Simulation summary

A film with its surfaces parallel to the (101) planes of niobium chromium silicide Nb4CrSi3 (about 9 Å thick) was studied in WC, where its electron work function equals 3.95 eV.
Within PBEsol+SOC, the Heusler Pd2SnTm (110) surface (4.7 Å film) is found to have a surface energy of 0.88 J m-2.
Zn-site Al in tetragonal intermetallic MgAuZn2 [No. 139] (1 in 16) was studied in DFT (PBEsol), where its ΔE_sub equals 0.28 eV.
Within r2SCAN meta-GGA, the rhombohedral intermetallic BaIrGa2 (11-20) surface [No. 166] (4.3 Å film) is found to have a calculated band gap of 0.00 eV.
Within HSE06 hybrid DFT, the (110) surface of MnRhSb [F-43m] (10.6 Å film) is found to have a magnetic moment per atom of 1.37 μ_B/atom.
The (100) surface of Cd2Hg3Te5 [Imm2] (4.6 Å film) was studied in DFT (PBEsol), where its surface energy equals 0.18 J m-2.
Within mBEEF, the orthorhombic gallium aluminum arsenide GaAlAs2 (100) surface [No. 44] (9.3 Å film) is found to have an ionization potential (IP) of 5.04 eV.
monoclinic CdS2Te3Zn4 [No. 8] was studied in Stillinger-Weber (force field), where its bulk modulus equals 74 GPa.
Within r2SCAN meta-GGA, orthorhombic intermetallic SrMgSn [No. 62] is found to have a cell volume per atom of 29.6 Å³/atom. Experiment gives it a volume of 29.35 Å³/atom (diffraction).
Within SCAN+rVV10, Y substituting for La in La3CSb [Pm-3m] (1 in 24) is found to have an average DOS within approximately ±0.4 eV of the Fermi level of 0.665 states/eV per atom.
A neutral W vacancy (next to 8 W) in TaW5Mo2 [I4/mmm] (32-atom cell, from the pure elements) was studied in PET-MAD-S 1.6 (machine-learned potential), where its defect formation energy equals 3.74 eV.
hexagonal BaO9Si4 [No. 188] was studied in MACE-MPA-0+D3(BJ) (machine-learned potential), where its ΔHf equals -3.08 eV per atom.
Within r2SCAN meta-GGA, monoclinic silver manganese oxide AgMnO2 [No. 12] (remark: not the ground state) is found to have a magnetic moment per atom of 1.00 μ_B/atom.
Within PBEsol+DMFT, O-site N (site 2 of 2) in tetragonal Ba3Fe2O5Te [No. 123] (1 in 15) (remark: not the ground state) is found to have a largest paramagnetic-state d-shell local moment at long times of 4.677 μB and a max. d-shell μ_inst of 4.709 μB.
Sb substituting for Bi in BiTaO4 [Pnc2] (1 in 4) was studied in TASK, where its calculated largest spacing between adjacent energy levels near the Fermi level equals 3.834 eV and its calculated E_LUMO − E_HOMO equals 3.834 eV. Experimentally, undoped BiTaO4 (phase not stated) has a band gap of 2.7 eV.
A neutral F monovacancy (next to 1 Ag, 1 F and 2 Ni) in orthorhombic nickel silver zinc fluoride Ni2AgZnF8 [No. 65] (24-atom cell) was studied in r2SCAN meta-GGA (remark: not the ground state), where its mean outward displacement of first-shell atoms from the defect site equals -0.042 Å and its largest displacement of a host atom equals 0.609 Å.